DFT results

MgMnRh<sub>2</sub> in R-3m
functional: DFT-r2SCAN
V/N: 14.2 A^3/atom

Ni3Mg in I4/mmm
functional: PBEsol+SOC
magnetic moment: 0.26 μ_B/atom

Bi<sub>2</sub>Ge<sub>2</sub>O<sub>7</sub> in Fd-3m
functional: MACE-MPA-0 (machine-learned potential)
V/N: 12.2 A^3/atom

BaCaSnBiO<sub>6</sub> in F-43m
functional: DFT (LDA)
electronic DOS in a window of about ±0.2 eV centered on the Fermi energy: 0.107 states/eV per atom

BeCd<sub>6</sub>Te<sub>7</sub> in R3
functional: PBEsol+D3
calculated minimum direct band gap: 0.995 eV

Na<sub>4</sub>K<sub>2</sub>I<sub>5</sub>Cl in C2/m, shear strain of +1.2% between the [010] and [001] directions
functional: DFT-PBEsol
electron band mass: 0.30 m_e

Hf2Mo3 in R-3m
functional: DFT-PBEsol
electronic DOS in a window of about ±0.2 eV centered on the Fermi energy: 0.905 states/eV per atom

Hg<sub>2</sub>Zn<sub>3</sub>S<sub>3</sub>Te<sub>2</sub> in R3m
functional: B3LYP
calculated band gap: 0.91 eV

Sb<sub>3</sub>Cl<sub>14</sub>Br in I4/m
functional: DFT-HSE06
remark: doubtful
hole effective mass (harmonic mean over directions): 5.898 m_e

In2PbF4 in I4/mmm
functional: evGW0@r2SCAN
calculated band gap: 2.47 eV

Rh<sub>4</sub>Co<sub>5</sub>Ni in P-6m2, +3% strain along [11-20], no Poisson relaxation
functional: DFT-PBEsol
electronic DOS in a window of about ±0.2 eV centered on the Fermi energy: 1.331 states/eV per atom
spin polarization P close to the Fermi level: -11.47 %
maximum atom-resolved spin moment: 1.771 μB
applied uniaxial stress (σ > 0 for tension): 11.18 GPa

C<sub>6</sub>H<sub>11</sub>AuCl<sub>2</sub>S<sub>3</sub> in P2<sub>1</sub>2<sub>1</sub>2<sub>1</sub>, +2% axial strain in the [001] direction
functional: HSE06+D3
calculated minimum direct band gap: 4.719 eV
hole effective mass (harmonic mean over directions): 4.881 m_e

HfMoSeTe<sub>3</sub> in P-6m2
functional: rev-vdW-DF2
calculated band gap: 0.00 eV

Hf<sub>5</sub>S<sub>6</sub>Te<sub>4</sub> in P3m1
functional: r2SCAN+rVV10
electronic DOS in a window of about ±0.4 eV centered on the Fermi energy: 0.210 states/eV per atom

Y6In3O2 in I4/mmm
functional: DFT (LDA)
calculated band gap: 0.00 eV

Sc<sub>2</sub>AsSbO<sub>8</sub> in Cmmm
functional: SevenNet-0 (machine-learned potential)
lowest zone-center optical phonon frequency (negative if imaginary): 128.7 cm⁻¹

TaPtSi in Pnma, +0.75% biaxial strain in the (001) plane
functional: DFT-PBEsol
V/N: 15.0 A^3/atom

Sb<sub>2</sub>InSe<sub>4</sub>Cl in C2/m
functional: DFT-HSE06
calculated band gap: 1.62 eV

CdGa<sub>2</sub>SiO<sub>6</sub> in R3
functional: MACE-MPA-0 (machine-learned potential)
lowest zone-center optical phonon frequency (negative if imaginary): 49.13 cm⁻¹

Pb<sub>2</sub>MgZn<sub>3</sub>S<sub>6</sub> in Pm, fixed Cd<sub>2</sub>MgZn<sub>3</sub>S<sub>6</sub> cell
functional: PBE0-1/3
calculated minimum direct band gap: 3.208 eV

MgCo<sub>2</sub>BiO<sub>6</sub> in R3, pressure: 12 GPa
functional: DFT-r2SCAN
electronic DOS in a window of about ±0.2 eV centered on the Fermi energy: 0.354 states/eV per atom

Pb<sub>3</sub>CdS<sub>2</sub>Se<sub>2</sub> in R-3m
functional: B3LYP
calculated band gap: 1.47 eV

Mg<sub>2</sub>RuCu in P4/mmm
functional: DFT-r2SCAN
electronic DOS in a window of about ±0.2 eV centered on the Fermi energy: 0.426 states/eV per atom
Fermi velocity averaged over the Fermi surface: 4.845 10⁵ m/s

CdZn<sub>3</sub>Te<sub>4</sub> in P-4m2
functional: DFT-PBEsol
V/N: 29.3 A^3/atom

calcium stannate in R-3, under biaxial strain of -4.5% in the (0001) plane
functional: CHGNet 0.3.0 (machine-learned potential)
V/N: 13.2 A^3/atom
measured: unstrained CaSnO3 (R-3): volume 13.29 Å³/atom (diffraction)

Pd4Ni4Pt in I4/mmm
functional: DFT-r2SCAN
magnetic moment: 0.59 μ_B/atom

AuSn in Pm-3m
functional: DFT-PBEsol
electronic DOS in a window of about ±0.2 eV centered on the Fermi energy: 0.415 states/eV per atom
G<sub>VRH</sub>: 5.70 GPa
E<sub>VRH</sub>: 16.77 GPa
relative energy vs. the P4/mmm polymorph: -2.64 meV/atom
ν<sub>H</sub>: 0.470
isotropic aggregate V<sub>P</sub>: 2.840 km s⁻¹
measured: AuSn (δ, P63/mmc): Young's modulus 87 GPa (bulk specimen, nanoindentation), Poisson's ratio 0.3 (polycrystal, resonance)

TaW2N3 in R32
functional: DFT-HSE06
electronic DOS in a window of about ±0.2 eV centered on the Fermi energy: 0.392 states/eV per atom
G<sub>VRH</sub>: 208.6 GPa
E<sub>VRH</sub>: 533.6 GPa
elastic constant C<sub>11</sub>: 688.0 GPa
elastic constant C<sub>12</sub>: 209.4 GPa
elastic constant C<sub>13</sub>: 266.0 GPa

Bi<sub>2</sub>YS<sub>4</sub>I in C2/m
functional: DFT-r2SCAN
remark: doubtful: it relaxed to a cell whose proportions differ from the given one's by over 8%
electron band mass: 0.31 m_e

Ta<sub>2</sub>Nb<sub>5</sub> in I4/mmm
functional: WC
electronic DOS in a window of about ±0.2 eV centered on the Fermi energy: 1.476 states/eV per atom

Cd<sub>2</sub>Ge<sub>2</sub>Sb<sub>3</sub>P in C2
functional: DFT-r2SCAN
E<sub>f</sub>: -0.03 eV atom⁻¹

arsenic monoselenide in P2<sub>1</sub>/c
functional: HSE06+D3(BJ)
calculated minimum direct band gap: 2.169 eV